First-principles data

Crystal	Space group	System	Theory	V/N [Å^3/atom]	experiment
HfCuPtPd	Pmmm, orthorhombic	-	DFT-PBEsol	15.2	-
Sr$_2$STe	P4/mmm, tetragonal	-	WC	31.8	-
ZrCuPdAl	F$\bar{4}$3m, cubic	-	DFT-PBEsol	15.5	-
Sc2HgSe2Te2	C2	-	DFT-r2SCAN	33.7	-
In4Al2PSb5	P3m1	-	PET-MAD-S 1.6 (machine-learned potential)	31.4	-
ScZn2Sb	I4/mmm	-	DFT-r2SCAN	19.3	-
CaCdSi	P4/nmm	-	DFT-PBEsol	22.4	-
Nb$_3$Au$_2$	I4/mmm, tetragonal	under biaxial strain of -1.2% in the (001) plane	DFT-r2SCAN	17.5	unstrained Nb3Au2 (I4/mmm): volume 17.34 Å³/atom (diffraction)
Ta$_3$WV$_4$Ge$_4$	I4mm, tetragonal	-	DFT-r2SCAN	15.0	-
MgSnF6	Fm-3m	-	DFT-r2SCAN	15.3	-
Nb$_3$MoS$_8$	R3m, rhombohedral	-	r2SCAN+D3(BJ)	18.9	-
half-Heusler HfRuSb	-	-	r2SCAN+SOC	20.7	-
Cu$_3$Sn	P6$_3$/mmc, hexagonal	under biaxial strain of -1% in the (0001) plane	DFT-r2SCAN	13.9	unstrained Cu3Sn (Cmcm): volume 14.27 Å³/atom (293 K, diffraction)
LaAuS$_2$O	P2$_1$, monoclinic	-	DFT-r2SCAN	23.1	-
WNbS$_4$	P$\bar{6}$m2, hexagonal	-	HSE06+D3(BJ)	17.4	-
TiRuCoP$_2$	I$\bar{4}$m2, tetragonal	-	DFT-r2SCAN	13.0	-